Calculated properties

* Co4WNb5 (P4/mmm, tetragonal), +0.75% uniaxial strain along [001]: PET-OMat-S (machine-learned potential) (remark: doubtful: it relaxed to a cell whose proportions differ from the given one's by over 8%) E_strained − E_unstrained 0.256 meV atom⁻¹, σ (uniaxial, tension positive) 0.750 GPa
* Sc5PdSn4 (P4/mmm): PBEsol cell volume per atom 21.1 A^3/atom
* GaAl3Ru4V4Nb4 (P-43m, cubic): PBEsol mean density of states in a window of roughly ±0.4 eV centred on EF 0.535 states/eV per atom, degree of spin polarisation around EF 4.17 %, maximum spin magnetic moment on a single atom 1.962 μB
* Sr2SnO4 (P21/c), +0.8% uniaxial strain along [010]: HSE06 calculated band gap Eg 4.08 eV; vs measured: unstrained Sr2SnO4 (Cmce): optical gap 4.6 eV (roughly, at an unstated temperature, by optical absorption)
* CdI2-type stannic selenide: HSE06 calculated smallest valence-to-conduction band gap at the same k-point 1.857 eV; vs measured: smallest direct gap 1.97 eV (CdI2 type, single crystal, 77 K, allowed direct transitions, optical absorption edge)
* Al3P2As (C2/c, monoclinic): PET-MAD-S 1.6 (machine-learned potential) cell volume per atom 16.9 A^3/atom
* C3H9ClSi (P2_1/m, monoclinic), at 8 GPa: TM directionally averaged hole effective mass (harmonic mean) 1.335 mₑ
* Zn3CrSe4 (P-43m, cubic), spins alternating (110) planes: PBEsol mean density of states in a window of roughly ±0.4 eV centred on EF 0.550 states/eV per atom, maximum spin magnetic moment on a single atom 3.126 μB, energy relative to the FM-initialized state 49.43 meV per Cr atom
* MgHg2SeTe2 (P3m1, trigonal): HSE06 calculated smallest valence-to-conduction band gap at the same k-point 0.601 eV
* iron tribromide (FeBr3) (R-3, rhombohedral): LAK magnetic moment per atom 0.00 μ_B/atom
* Cs3PSeS2 (Cm, monoclinic), Cm order with 33% unlike pairs: PBEsol electron band mass 0.64 mₑ
* Au2Ni5Sb (I4/mmm, tetragonal), on the lattice of Ni5Mn2Sb: PBEsol c33 378.8 GPa, c44 113.6 GPa, Poisson's ratio (Hill) 0.368, longitudinal acoustic velocity (polycrystalline average) 5.627 km s⁻¹, polycrystalline shear wave velocity 2.572 km s⁻¹, ΘD (elastic) 379.4 K
* Sn2AgTe3 (Immm, orthorhombic): PBEsol cell volume per atom 27.8 A^3/atom
* Ba2CdSeO6 (Fm-3m): MACE-MPA-0 (machine-learned potential) lowest zone-center optical phonon frequency (negative if imaginary) 89.19 cm^-1
* Sn3CoBa (I4mm, tetragonal): r2SCAN cell volume per atom 25.3 A^3/atom
* LiPdV2 (P4/mmm, tetragonal): PBEsol cell volume per atom 12.9 A^3/atom
* RhLa2CaO6 (R-3, rhombohedral): MACE-MPA-0 (machine-learned potential) bulk elastic modulus 105 GPa
* Cu3CS4 (I-42m), -0.5% uniaxial strain along [001]: HSE06 cell volume per atom 15.6 A^3/atom
* SnZrMg2N4 (P2/m, monoclinic): SevenNet-0 (machine-learned potential) lowest zone-center optical phonon frequency (negative if imaginary) 109.0 cm^-1
* La3Pd2Ge2 (Immm): PET-OMat-S (machine-learned potential) (remark: without LO-TO splitting) top zone-centre optical mode 189 cm^-1
* TiGaBr6 (R-3): GAM cell volume per atom 29.9 A^3/atom
* ZnCoSr2O2S2 (P3m1, trigonal): LDA (remark: doubtful: it includes the strain energy of another functional's geometry) formation energy from the elements -1.82 eV atom⁻¹
* cadmium zirconate (CdZrO3) (R-3, rhombohedral): LDA+U electron band mass 0.51 mₑ
* W2Cu (P63/mmc), on the lattice of V2Cu: PBEsol mean density of states in a window of roughly ±0.2 eV centred on EF 0.483 states/eV per atom